Calculated properties

DFT (PBEsol) predicts that FeIrPt2 in Pmmm (remark: not the ground state) has a density of 18.89 g/cm³, a mean distance to the nearest neighbour of 2.677 Å, a lattice constant a of 2.692 Å, a lattice constant b of 3.851 Å, a lattice constant c of 5.410 Å and a mean distance from the Fe site to its 12 nearest neighbours of 2.700 Å.
r2SCAN meta-GGA predicts that Ca3Pt6ScY2 in C2 has a density of 9.646 g/cm³, a mean distance to the nearest neighbour of 2.837 Å, a lattice constant a of 9.503 Å, a lattice constant b of 10.54 Å, a lattice constant c of 5.776 Å and a β of the conventional cell of 115.7 °.
r2SCAN+D3(BJ) predicts that AgC8CuN8Ni2 in Amm2 has a density of 2.685 g/cm³, a mean distance to the nearest neighbour of 1.310 Å, a lattice constant b of 9.998 Å, a lattice constant c of 10.06 Å and a mean distance from Ag to its 4 nearest neighbours of 2.061 Å.
In the lab, O4VY (I41/a) shows a = 5.04, c = 11.24 Å (powder, X-ray diffraction). In the lab, O4VY (I41/amd) shows a density of 4.22 g/cm³ (298 K). r2SCAN meta-GGA predicts that scheelite-type O4VY has a density of 4.781 g/cm³, a mean distance to the nearest neighbour of 1.827 Å, a lattice constant a of 5.028 Å, a lattice constant c of 11.20 Å and a shortest distance from V to another atom of 1.722 Å.
r2SCAN+D3(BJ) gives ordered Sn0.8Si0.2S0.8Se1.2 in P3m1 a density of 5.105 g/cm³, a mean distance to the nearest neighbour of 2.597 Å, a lattice constant a of 3.687 Å, a lattice constant c of 30.52 Å and a mean distance from the Si site to its 6 nearest neighbours of 2.490 Å.
r2SCAN meta-GGA gives HLaO in R-3m a density of 5.487 g/cm³, a mean distance to the nearest neighbour of 2.458 Å, a lattice constant a of 4.040 Å, a lattice constant c of 20.03 Å and a mean distance from the La site to its 8 nearest neighbours of 2.491 Å.
r2SCAN meta-GGA predicts that Hg2PbS3TeZn in Pmm2 has a density of 6.507 g/cm³, a mean distance to the nearest neighbour of 2.521 Å, a lattice constant a of 4.276 Å, a lattice constant b of 8.917 Å, a lattice constant c of 6.007 Å and a mean distance from Te to its 4 nearest neighbours of 2.722 Å.
r2SCAN meta-GGA gives AlGa3N2As2 in P3m1 a density of 5.151 g/cm³, a mean distance to the nearest neighbour of 2.112 Å, a lattice constant a of 3.596 Å, a lattice constant c of 11.92 Å and a mean distance from the Al site to its 4 nearest neighbours of 2.351 Å.
r2SCAN meta-GGA gives CGe2 in I-4m2 a density of 5.770 g/cm³, a mean distance to the nearest neighbour of 2.099 Å, a lattice constant a of 3.481 Å, a lattice constant c of 14.94 Å and a mean distance from the C site to its 4 nearest neighbours of 2.053 Å.
r2SCAN meta-GGA predicts that HSe2Y in R3m has a density of 4.126 g/cm³, a mean distance to the nearest neighbour of 2.384 Å, a lattice constant a of 3.903 Å and a mean distance from the H site to its 6 nearest neighbours of 2.817 Å.
r2SCAN meta-GGA predicts that Ir2Nb in I4/mmm has a density of 16.72 g/cm³, a mean distance to the nearest neighbour of 2.716 Å, a lattice constant a of 3.353 Å, a lattice constant c of 8.433 Å and a mean distance from the Ir site to its 10 nearest neighbours of 2.773 Å.
r2SCAN meta-GGA predicts that Pt3Si2 in R-3m has a density of 13.14 g/cm³, a mean distance to the nearest neighbour of 2.459 Å, a lattice constant a of 5.403 Å, a lattice constant c of 19.24 Å and a mean distance from the Pt site to its 11 nearest neighbours of 2.723 Å.
Experiment gives FeMn2Si (F-43m) a = 5.672 Å (polycrystal, 295 K, X-ray diffraction). r2SCAN meta-GGA gives FeMn2Si in F-43m (remark: not the ground state) a density of 6.710 g/cm³, a mean distance to the nearest neighbour of 2.497 Å, a lattice constant a of 5.768 Å and a mean distance from the Si site to its 8 nearest neighbours of 2.497 Å.
r2SCAN meta-GGA predicts that AgSc2AsSe2 in I-4m2 has a density of 4.292 g/cm³, a mean distance to the nearest neighbour of 2.600 Å, a lattice constant a of 4.319 Å, a lattice constant c of 17.87 Å and a mean distance from the Sc site to its 4 nearest neighbours of 2.607 Å.
DFT (PBEsol) gives CeNiO3 in R-3c (remark: not the ground state; doubtful) a density of 7.625 g/cm³, a mean distance to the nearest neighbour of 2.008 Å, a lattice constant a of 5.449 Å, a lattice constant c of 12.54 Å and a mean distance from the Ce site to its 9 nearest neighbours of 2.522 Å.
r2SCAN meta-GGA predicts that ordered In0.75Ga0.25P0.75As0.25 in Pmm2 has a density of 4.852 g/cm³, a mean distance to the nearest neighbour of 2.482 Å, a lattice constant a of 4.120 Å, a lattice constant b of 8.272 Å, a lattice constant c of 5.844 Å and a mean distance from the As site to its 4 nearest neighbours of 2.607 Å.
r2SCAN meta-GGA predicts that VW in Pm-3m has a density of 13.52 g/cm³, a mean distance to the nearest neighbour of 2.656 Å, a lattice constant a of 3.066 Å and a mean distance from the W site to its 8 nearest neighbours of 2.656 Å.
r2SCAN meta-GGA predicts that BeS4Zn3 in P3m1 has a density of 3.778 g/cm³, a mean distance to the nearest neighbour of 2.248 Å, a lattice constant a of 3.715 Å, a lattice constant c of 12.26 Å and a mean distance from the S site to its 4 nearest neighbours of 2.284 Å.
r2SCAN meta-GGA predicts that Co3NiPd2Pt2 in C2/m has a density of 13.10 g/cm³, a mean distance to the nearest neighbour of 2.641 Å, a lattice constant a of 9.092 Å, a lattice constant b of 5.376 Å, a lattice constant c of 5.380 Å and a β of the conventional cell of 126.1 °.
r2SCAN meta-GGA predicts that Li2N2Sn in P-3m1 has a density of 5.332 g/cm³, a mean distance to the nearest neighbour of 2.094 Å, a lattice constant a of 3.260 Å, a lattice constant c of 5.435 Å and a mean distance from the Sn site to its 6 nearest neighbours of 2.248 Å.
r2SCAN meta-GGA predicts that AsCaMg2P in P-3m1 (2/2 superlattice) has a density of 2.886 g/cm³, a mean distance to the nearest neighbour of 2.690 Å, a lattice constant a of 4.287 Å, a lattice constant c of 14.07 Å, a mean distance from As to its 7 nearest neighbours of 2.821 Å and a mean distance from P to its 7 nearest neighbours of 2.787 Å.
r2SCAN meta-GGA gives Pb4Se4TeZn in I4/m a density of 7.776 g/cm³, a mean distance to the nearest neighbour of 2.827 Å, a lattice constant a of 9.654 Å, a lattice constant c of 6.130 Å and a mean distance from the Zn site to its 6 nearest neighbours of 2.829 Å.
r2SCAN meta-GGA predicts that CoSn2 in Fm-3m ((001)-plane biaxial strain: -1%) has a density of 8.607 g/cm³, a mean distance to the nearest neighbour of 2.648 Å, a shortest distance from Sn to its first shell of neighbours of 2.648 Å, a longest distance from Sn to its first shell of neighbours of 2.648 Å and a strain normal to the (001) plane of 0.777 %.
r2SCAN meta-GGA predicts that CdF6Si in R-3 has a density of 4.298 g/cm³, a mean distance to the nearest neighbour of 1.761 Å, a lattice constant a of 4.999 Å, a lattice constant c of 13.63 Å and a mean distance from the Cd site to its 6 nearest neighbours of 2.235 Å.